Simulation summary

crystal	space group	system	measured	method	remark	static dielectric constant
AlGa2InO6	R3, rhombohedral	-	-	PBE	-	15
ordered Sn0.2Si0.8C	I-4m2, tetragonal	-0.75% biaxial strain in the (001) plane	-	PBE	doubtful	11
AlGaInP3	P3m1, trigonal	+4.5% shear strain between [0001] and [11-20]	-	PBE	doubtful	13
SiO2	P3121	+1.2% biaxial strain in the (0001) plane	unstrained SiO2 (quartz, P3121): static permittivity 4.3 (single crystal, low frequency)	LDA	-	5
Y2ScAlO6	P-6m2	-	-	PBEsol	-	19
LuKS2	R-3m, rhombohedral	-1.5% biaxial strain in the (10-10) plane	-	PBEsol	-	12
Al3BN4	P-43m, cubic	+1.2% biaxial strain in the (001) plane	-	PBEsol	-	10
zinc-blende ZnSe	F-43m, cubic	-3% biaxial strain in the (001) plane	unstrained ZnSe (F-43m): static permittivity 9.2 (300 K)	PBE	doubtful	10
elpasolite YLiCs2Cl6	Fm-3m, cubic	+1% uniaxial strain along [110]	-	PBEsol	-	10
antifluorite Li2S	Fm-3m, cubic	-1% biaxial strain in the (001) plane	-	PBEsol	-	7
GeSiN2O	P2_1, monoclinic	-	-	PBE	-	7
wurtzite GaN	P6_3mc, hexagonal	+1% uniaxial strain along [11-20]	unstrained GaN (wurtzite, P63mc): static permittivity 9	PBEsol	-	11
GeSiO4	P-421m	+0.5% uniaxial strain along [001]	-	PBEsol	-	12
Be3Cd3S5Se	P3m1, trigonal	-	-	PBEsol	-	9
rock-salt TlBr	Fm-3m, cubic	-	TlBr (BCC, Pm-3m): static permittivity 29.8 (300 K)	r2SCAN	-	17
Al4PAs2Sb	Cm, monoclinic	-	-	PBE	doubtful	12
Y2ScInN4	R3m	-	-	PBEsol	-	53
ZnTe	F-43m	+1.2% biaxial strain in the (001) plane	unstrained ZnTe (cubic, F-43m): static permittivity 10.4 (300 K)	PBE	doubtful	12
antifluorite PtK2Cl6	-	-	-	PBE	-	10
fluorite CaF2	-	-3% biaxial strain in the (001) plane, other dimensions held	unstrained CaF2 (fluorite, Fm-3m): static permittivity 6.8 (298 K, colourless)	PBEsol	-	7
Mg2BaP2	P-3m1, trigonal	-	-	PBE	-	16
LaScY2O6	R3	-	-	PBE	-	22
HfSi2N4	R3m, rhombohedral	-	-	PBEsol	-	24
quartz-type GeO2	-	-	GeO2 (P42/mnm): static permittivity 14.5 (single crystal, in the basal plane, infrared reflectance)	PBEsol	-	6